Simulation summary

We ran DFT-PBE on ordered CdS₀.₅Te₀.₅ (P4̄m2, tetragonal) (+0.5% isotropic strain within the (110) plane) and found that its strain component in the direction normal to (110) is -0.666 %. When ordered RuGe₀.₇₅Si₀.₂₅ (R3, rhombohedral) is calculated with PET-MAD-S 1.6 (machine-learned potential), the softest optical mode frequency at q = 0 (negative if unstable) is 108.4 1/cm. We ran CHGNet 0.3.0 (machine-learned potential) on Ta2GeTe (Imm2) (+3% biaxial strain in the (010) plane) (remark: doubtful: it relaxed to a cell whose proportions differ from the given one's by over 8%) and found that its E_strained − E_unstrained is 12.02 meV/atom and its average in-plane normal stress (+ tensile, − compressive) is 3.022 GPa. When Ti₅Ge₃ (P6₃/mcm, hexagonal) (ε_[0001] = -3%, uniaxial) is calculated with DFT-PBEsol, the mean atomic volume is 15.3 Å³ per atom. Measurements on unstrained Ti5Ge3 (P63/mcm) find a volume of 16.06 Å³/atom (diffraction).